[r2SCAN] Ra3GaN3 [Pnma]: volume = 25.1 Å³/atom
[r2SCAN] gamma2′-AuCd: volume = 18.8 Å³/atom; vs lab value: volume = 18.27 Å³/atom (diffraction)
[r2SCAN+rVV10] ClF3 (chlorine trifluoride) [Pnma]: volume = 13.8 Å³/atom; vs lab value: ClF3 (P21/c): volume = 16.09 Å³/atom (diffraction)
[r2SCAN] Dy4PbSb3 [Pm-3m]: volume = 29.9 Å³/atom
[r2SCAN+U] NiFe2PdO6 [R3]: volume = 10.2 Å³/atom
[r2SCAN] α-SnO [P4/nmm]: volume = 17.9 Å³/atom; vs lab value: volume = 17.46 Å³/atom (diffraction)
[HSE06] Na6LaSb3 [Immm]: volume = 28.6 Å³/atom
[r2SCAN] VRe4N3 [P-6m2]: volume = 10.7 Å³/atom